At the HSEsol level, Sr2TeCl2 (P-3m1) shows a calculated lowest direct bandgap of 3.960 eV.

At the HSE06 hybrid DFT level, MgZrIrIn (F-43m) (-3% uniaxial strain along [110]) shows a calculated lowest direct bandgap of 1.821 eV.

According to DD-PBE0, KNaNb2O6 (Pm) (-2.25% biaxial strain in the (001) plane, other dimensions held) has a calculated lowest direct bandgap of 4.468 eV.

According to DD-RSH-CAM, Cd3SnS4 (I-42m) (on the lattice of Cd3SnSe4) has a calculated lowest direct bandgap of 2.721 eV.

Experimentally, unstrained O6 Sr1 Ta2 (orthorhombic, Pnma) has a band gap of 4.4 eV. At the DFT (PBEsol) level, O6 Sr1 Ta2 (P-31m) (keeping the BaTa2O6 lattice) shows a calculated lowest direct bandgap of 4.313 eV.

At the HSE06 hybrid DFT level, NaFeO3 (R-3) shows a calculated lowest direct bandgap of 2.843 eV and a largest local spin magnetic moment μ_spin of 2.721 μB.

At the HSE06 hybrid DFT level, AgCu2SbS4 (I-42m) shows a calculated lowest direct bandgap of 0.573 eV.

At the DFT (PBEsol) level, La1 Nb1 S4 (P2/c) shows a calculated lowest direct bandgap of 1.020 eV.

Measurements on unstrained Cu2CdGeSe4 (tetragonal stannite, I-42m) find a band gap of 1.2 eV (single crystal, 300 K, optical absorption). At the HSE06 hybrid DFT level, Cu2CdGeSe4 (I-42m) (on the lattice of Cu2CdSnSe4) shows a calculated lowest direct bandgap of 0.700 eV.

According to r2SCAN0, delafossite AgAlO2 (R-3m) (biaxially strained by +1.6% in the (0001) plane, cell otherwise fixed) has a calculated lowest direct bandgap of 5.265 eV.

At the DD-r2SCANH level, Ag2SnCdCl6 (R3) shows a calculated lowest direct bandgap of 4.887 eV.

According to B3LYP, ordered In0.8Al0.2N (I-4m2) has a calculated lowest direct bandgap of 1.468 eV.

At the HSE06 hybrid DFT level, Ba5P4 (Cmce) (+1.5% biaxial strain in the (001) plane) shows a calculated lowest direct bandgap of 1.789 eV.

At the revPBE0+SOC level, Ag1 Cu1 Hg1 Se4 Sn1 (I-4) shows a calculated lowest direct bandgap of 0.777 eV.

In experiments on S3 Sb2 (Pnma), the smallest direct gap is 1.72 eV (single crystal, optical absorption). According to r2SCAN0, S3 Sb2 (Fdd2) has a calculated lowest direct bandgap of 3.141 eV.

Measurements on Mg2GeO4 (spinel, Fd-3m) find an optical gap of 5.1 eV (film, spectroscopic ellipsometry). According to HSE06 hybrid DFT, spinel Mg2GeO4 ([001] axis strained uniaxially by +2.4%) has a calculated lowest direct bandgap of 5.112 eV.